crystal & symmetry & case & method & remark & result & measured \\
\hline
YSH & P$\bar{6}$m2 & - & HSE06 & - & calculated direct gap E$_g$,dir 3.032 eV & - \\
K$_2$NaYCl$_6$ & R$\bar{3}$ & - & PBEsol & - & calculated direct gap E$_g$,dir 5.295 eV & - \\
B$_5$AlN$_4$P$_2$ & R3 & - & r2SCAN0 & - & calculated direct gap E$_g$,dir 4.535 eV; median optical transition energy E$_{med}$ 9.247 eV & - \\
Sn$_4$Hg$_2$S$_3$Te$_3$ & Pm & pressure: 1 GPa & HSEsol & - & calculated direct gap E$_g$,dir 1.020 eV & - \\
Pb7STe6 & C2/m & +1% biaxial strain in the (001) plane & HSE06 & - & calculated direct gap E$_g$,dir 1.097 eV & - \\
RbRhSe$_2$ & R$\bar{3}$m & - & HSE06 & - & calculated direct gap E$_g$,dir 1.801 eV & - \\
chalcopyrite AgAlS2 & I-42d & +4.5% shear strain between [110] and [001] & DD-RSH-CAM & doubtful: differences from other cells or methods may come from unequal k-meshes, smearings or other settings & calculated direct gap E$_g$,dir 3.649 eV & unstrained AgAlS2 (I-42d): band gap 3.13 eV (single crystal, room-temperature gap) \\
Bi$_2$AlS$_4$Cl & C2/m & - & DSH & - & calculated direct gap E$_g$,dir 2.853 eV & - \\
Mg$_2$Zn$_3$SSe$_4$ & R3m & -3% isotropic strain within the (10$\bar{1}$0) plane & HSE06 & - & calculated direct gap E$_g$,dir 2.692 eV & - \\
Li3AgLu4Se8 & P-3m1 & - & HSE06 & - & calculated direct gap E$_g$,dir 2.216 eV; median optical transition energy E$_{med}$ 6.272 eV & - \\
SrHfPb$_2$O$_6$ & F$\bar{4}$3m & - & PBE0 & - & calculated direct gap E$_g$,dir 4.981 eV & - \\
K$_2$SrPbSn$_2$O$_7$ & P3 & - & LAK & - & calculated direct gap E$_g$,dir 3.279 eV & - \\